Simulation summary

Task: estimate the PET-OMat-S (machine-learned potential) result for Cu1 Hf1 Li1 Sc1 Sn4 (Pmm2, orthorhombic).
Answer: formation energy -0.33 eV per atom

Task: estimate the evGW@r²SCAN result for Cd4 Pb1 Te5 (R3m, rhombohedral).
Answer: calculated smallest direct gap 1.779 eV

Task: estimate the r²SCAN+D3(BJ) result for C10H6Br2N2O4 (P-1).
Answer: formation energy -0.29 eV per atom

Q: What does HSE give for Sc3PtMn2 (P4/mmm) (remark: without LO-TO splitting)?
A: The highest zone-center phonon frequency is 269 cm⁻¹.

Q: What does rev-vdW-DF2 give for Bi3 O2 S3 (I4/mmm, tetragonal)?
A: The volume is 20.8 Å³ per atom.
Experiment gives it a volume of 20.31 Å³/atom (diffraction).

Task: estimate the HSE result for Cd2Zn2STe3 (R3m).
Answer: calculated band gap 0.94 eV

Task: estimate the HSE result for Bi1 Ca1 P1 Sr2 (P4/mmm, tetragonal) (external pressure of 3 GPa).
Answer: calculated smallest direct gap 0.454 eV

Q: What does r²SCAN give for Bi2 Cd1 Sn1 (Pmmn, orthorhombic)?
A: The density of states within about 0.2 eV of the Fermi level is 0.454 states/eV per atom.

Q: What does PET-OMAD-S (machine-learned potential) give for Ge1 Sc4 Se3 (Pmmm, orthorhombic)?
A: The energy relative to the I4/mmm order is 8.142 meV/atom.

Task: estimate the r²SCAN result for Cu1 Ga3 La1 (I4mm, tetragonal) (ε_[110] = -1%, uniaxial).
Answer: density of states within about 0.2 eV of the Fermi level 0.286 states/eV per atom, energy relative to the unstrained cell 0.722 meV/atom and uniaxial stress, positive in tension -1.141 GPa

Task: estimate the DSH result for C5H14ClN3 (P21/c, monoclinic).
Answer: calculated band gap 8.35 eV

Q: What does GGA-PBEsol give for Fe2 Ni3 Pt1 V2 (I4mm, tetragonal)?
A: The elastic constant C13 is 170.1 GPa, the elastic constant C33 is 356.4 GPa, the elastic constant C44 is 144.9 GPa, the largest spin moment on one atom is 2.531 μB, the Poisson's ratio (Hill average) is 0.298 and the longitudinal speed of sound in a polycrystal is 5.914 km/s.

Q: What does GGA-PBEsol give for MoWO6 (P4mm) (-2.4% uniaxial strain along [110])?
A: The uniaxial stress, positive in tension is -11.34 GPa.

Q: What does GGA-PBEsol give for Au2 Cu1 In2 Ni1 (P3m1, trigonal)?
A: The lattice constant a is 4.486 Å, the lattice constant c is 5.585 Å, the density is 12.73 g/cm³ and the mean distance to the nearest neighbour is 2.639 Å.

Task: estimate the LDA result for Ca1 P1 Rh1 (P42/mmc, tetragonal).
Answer: calculated band gap 0.00 eV

Q: What does HSE give for LaPS (Pnma) (-1.5% uniaxial strain along [100])?
A: The longest distance from S to its first shell of neighbours is 3.024 Å and the mean transverse strain is 0.304 %.

Q: What does SG4 give for N2 Tl1 V1 (Fd-3m, cubic) (remark: doubtful)?
A: The hole mass (harmonic mean over directions) is 0.275 m_e.

Q: What does PET-OMat-S (machine-learned potential) give for Ag2 Pt5 V1 (I4/mmm, tetragonal)?
A: The elastic constant C44 is 67.59 GPa, the Poisson's ratio (Hill average) is 0.349, the longitudinal speed of sound in a polycrystal is 3.993 km/s, the transverse speed of sound in a polycrystal is 1.923 km/s and the elastic Debye temperature is 256.7 K.

Task: estimate the HSE result for MgLaIrGe2 (C2).
Answer: density of states within about 0.4 eV of the Fermi level 0.332 states/eV per atom

Q: What does SevenNet-l3i5 (machine-learned potential) give for Ti5Al2C3 MAX phase ((11-20)-plane biaxial strain: -1%)?
A: The energy relative to the unstrained cell is 2.445 meV/atom and the mean in-plane stress, positive in tension is -2.975 GPa.

Task: estimate the HSE result for Cd4 O1 S3 (Pmn21, orthorhombic) (ε_[100] = -3%, uniaxial).
Answer: volume 22.8 Å³ per atom

Task: estimate the r²SCAN result for Sc2ZrNiCu2Ga3 (Imm2).
Answer: formation energy -0.58 eV per atom

Task: estimate the GGA-PBEsol result for Cs3 O2 P1 S2 (Imm2, orthorhombic) (remark: doubtful).
Answer: hole mass (harmonic mean over directions) 1.464 m_e

Q: What does LDA give for B1 Ga1 Ta4 (P4/mcc, tetragonal)?
A: The volume is 14.7 Å³ per atom.

Task: estimate the LDA result for Cu1 Hf1 (Pm-3m, cubic) (remark: without LO-TO splitting).
Answer: highest zone-center phonon frequency 161 cm⁻¹

Task: estimate the GAM result for tetragonal perovskite SrSnO3.
Answer: formation energy -1.98 eV per atom

Task: estimate the SevenNet-l3i5+D3(BJ) (machine-learned potential) result for C5H8BrIN2OS (P-1, triclinic).
Answer: shear modulus (Hill average) 5.03 GPa, Young's modulus (Hill average) 13.31 GPa and Poisson's ratio (Hill average) 0.324

Q: What does MS2 give for Ga3 Mn2 (P-3m1, trigonal)?
A: The net magnetic moment is 0.73 μB per atom.

Task: estimate the vdW-DF-cx result for As1 Au1 N2 Ti4 (P-6m2, hexagonal).
Answer: density of states within about 0.2 eV of the Fermi level 0.467 states/eV per atom

Q: What does GGA-PBEsol give for Ge1 Li2 Se3 (Cc, monoclinic) (remark: doubtful)?
A: The mean electron effective mass is 0.35 electron masses.

Q: What does HSE give for Co1 Cu3 Pt4 (I4/mmm, tetragonal)?
A: The net magnetic moment is 0.00 μB per atom.

Q: What does BEEF-vdW give for Au1 Ba1 (Pm-3m, cubic)?
A: The calculated band gap is 0.00 eV.